DFT results

InGaSb2 [P3m1], +3% shear strain between [11-20] and [1-100]
functional: PBEsol
mean distance to the nearest neighbour: 2.693 Å
shortest distance from In to its first shell of neighbours: 2.771 Å
longest distance from In to its first shell of neighbours: 2.822 Å

YMnB3C [No. 55]
functional: PBE
formation energy: -0.46 eV/atom

SiO2 [No. 56], (100) biaxial strain, ε = +3%
functional: Vashishta (force field)
volume: 14.1 Å³/atom
measured: unstrained SiO2 (P3221): volume 12.55 Å³/atom (diffraction)

MoRe6Co [No. 187]
functional: SCAN
remark: doubtful: it includes the strain energy of another functional's geometry
formation energy: 0.10 eV/atom

K2NaAlF6 [Fm-3m]
functional: r2SCAN
remark: without LO-TO splitting
highest zone-center phonon frequency: 591 cm-1
measured: highest zone-centre phonon 590 cm⁻¹ (infrared band)

BaSrRu2O6 [No. 44], -2.4% (001) biaxial strain, out-of-plane dimension fixed
functional: PBE
density of states within about 0.2 eV of the Fermi level: 0.424 states/eV per atom
spin polarisation near the Fermi level: -24.86 %
largest spin moment on one atom: 1.261 μB
mean in-plane stress, positive in tension: -10.01 GPa

Sc2TaNbO8 [P2], -1.2% uniaxial strain along [100]
functional: TPSS
mean electron effective mass: 1.97 m_e

NbRuB [No. 189], uniaxial strain ε = -3% along [11-20]
functional: PBE
density of states within about 0.2 eV of the Fermi level: 0.622 states/eV per atom
uniaxial stress, positive in tension: -10.60 GPa

TiMo2NbO8 [C2/m]
functional: PBE
remark: not the ground state
density of states within about 0.4 eV of the Fermi level: 0.543 states/eV per atom
spin polarisation near the Fermi level: 20.20 %
largest spin moment on one atom: 0.625 μB

Sn2CdZnO4 [P4/mmm]
functional: revTPSS
density of states within about 0.2 eV of the Fermi level: 0.172 states/eV per atom

ScInO3 [No. 194], at 1.5 gigapascals
functional: PBEsol
change in volume: -0.887 %

Ga2PSb [P-4m2], +2.4% biaxial strain in the (001) plane
functional: PBE
lattice constant a: 4.237 Å
lattice constant c: 5.762 Å
density: 4.690 g/cm³
mean distance to the nearest neighbour: 2.523 Å
shortest distance from Sb to its first shell of neighbours: 2.650 Å
longest distance from Sb to its first shell of neighbours: 2.650 Å

BaHfH6 [No. 166]
functional: PBE+SOC
density of states within about 0.2 eV of the Fermi level: 0.080 states/eV per atom

CrMoN2 [No. 123]
functional: SevenNet-l3i5 (machine-learned potential)
volume: 9.5 Å³/atom

karrooite (MgTi2O5) [No. 63], (001) biaxial strain, ε = +3%
functional: PBE
volume: 12.1 Å³/atom
measured: unstrained MgTi2O5 (Cmcm): volume 11.37 Å³/atom (diffraction)

FeCo5 [P2/m], +3.6% shear strain between [010] and [001]
functional: PBEsol
net magnetic moment: 1.74 μB/atom